Simulation summary

| Formula | Symmetry | System | Theory | Remark | Result | measured |
|---|---|---|---|---|---|---|
| FeNi | Pmmn, no. 59 | -2% (001) biaxial strain | PET-OMat-S (machine-learned potential) | - | volume 11 Å³/atom | unstrained FeNi (P4/mmm): volume = 11.49 Å³/atom (diffraction) |
| AuPd | I4/mmm, no. 139 | - | PBE | - | energy of formation -0.1 eV/atom | - |
| PbSiCTe | R3m, no. 160 | - | HSE06 | - | theoretical band gap 0.6 eV | - |
| barium diiodide (BaI$_2$) | P$\bar{6}$2m, no. 189 | - | PBE+D3(BJ) | doubtful | birefringence (extraordinary less ordinary index) -0.035 | - |
| PdRuSi2 | P21/m | +2% biaxial strain in the (001) plane | PBE | - | lattice constant a 5.757 Å; lattice constant b 3.185 Å; lattice constant c 6.379 Å; density 7.487 g/cm³; mean distance to the nearest neighbour 2.446 Å; shortest distance from Si to its first shell of neighbours 2.425 Å | - |
| GeSSe | - | sheet | PBE | doubtful | electron affinity 5.9 eV | - |
| AuCu3-type In$_3$Sc | - | -1.2% uniaxial strain parallel to [111] | PBEsol | - | energy relative to the unstrained cell 0.932 meV/atom; uniaxial stress, positive in tension -1.028 GPa | - |
| NiCoGeSi | Pmc2$_1$, no. 26 | [100] axis strained by -4.5%, remaining dimensions unchanged | rev-vdW-DF2 | - | density of states within about 0.2 eV of the Fermi level 0.337 states/eV per atom | - |
| BiCuBr$_2$I$_2$ | P2/m, no. 10 | under an applied pressure of 4.5 GPa | PBE+D3(BJ) | - | lattice constant a 6.145 Å; lattice constant b 3.944 Å; lattice constant c 6.848 Å; density 6.875 g/cm³; mean distance to the nearest neighbour 2.787 Å; shortest distance from I to its first shell of neighbours 2.716 Å | - |
| ordered Al$_{0.75}$Ga$_{0.25}$As | P$\bar{4}$3m, no. 215 | +1.5% (111) biaxial strain | GFN1-xTB (tight binding) | - | volume 23 Å³/atom | - |
| SnAl$_{22}$Eu$_6$ | Fm$\bar{3}$m, no. 225 | - | PBE+U | - | largest spin moment on one atom 6.750 μB | - |
| TaMo3Te8 | P-6m2 | - | vdW-DF-cx | doubtful: it includes the strain energy of another functional's geometry | energy of formation -0.3 eV/atom | - |
| VZrSiGe | Pmm2, no. 25 | +2.4% (001) biaxial strain | PBEsol | - | strain normal to the (001) plane -3.347 % | - |
| Sc2GeSnO7 | Cm | - | HSEsol | - | theoretical band gap 5.3 eV | - |
| Pt3CoSi4 | P21/m | - | PET-OMAD-S (machine-learned potential) | - | volume 14 Å³/atom | - |
| Ti2NbCN2 | Immm | - | PBEsol | - | lattice constant a 3.029 Å; lattice constant b 4.295 Å; lattice constant c 9.138 Å; density 6.388 g/cm³; mean distance to the nearest neighbour 2.131 Å | - |